Simulation summary

| crystal | symmetry | lab value | functional | result |
|---|---|---|---|---|
| LiCu3Tc2O6 | No. 12 | - | r2SCAN | V/N 11 Å³ per atom |
| RuB3 | P-6m2 | - | isotropic Eliashberg theory in PBEsol | superconducting critical temperature Tc from the isotropic Eliashberg equations 3.5 K |
| BeSiN2 | No. 6 | BeSiN2 (Pna21): volume = 8.36 Å³/atom (diffraction) | HSE06 | V/N 8 Å³ per atom |
| CaCoNi2 | R-3m | - | r2SCAN | ΔHf 0.0 eV atom⁻¹ |
| chalcopyrite CdSiAs2 | I-42d | - | DD-RSH-CAM with spin-orbit coupling | calculated smallest vertical gap relative to the band gap Eg, both from DD-RSH-CAM 0.00 eV |
| Rb2Te5 | No. 12 | - | r2SCAN | calculated Eg^dir 0.87 eV |
| MnWO4 | No. 109 | MnWO4 (P2/c): formation enthalpy = -315.52 kcal/mol (298 K, derived using literature thermochemical data, hydrogen reduction equilibrium) | PBEsol | ΔHf -1.9 eV atom⁻¹ |
| Li3Ni3MnO8 | C2/m | - | r2SCAN | V/N 9 Å³ per atom |
| LiThAgP2 | No. 156 | - | HSE06 | calculated energy gap 1.4 eV |
| FeVO4 | I4/mmm | FeVO4 (P-1): density = 3650 kg/m³ | r2SCAN+U | density 4.11 g/cm³; signed distance to the hull of all other phases (positive above) 253 meV atom⁻¹ |
| Sr3CoO5 | No. 140 | - | r2SCAN+U | largest atom-resolved magnetic moment 2.94 μ_B; μ0M 0.00 T; energetic preference for ferromagnetism over the lowest-lying alternative ordering -4 meV per magnetic atom |
| NaAgO2 | C2/c | - | HSE06 | calculated Eg^dir 2.23 eV |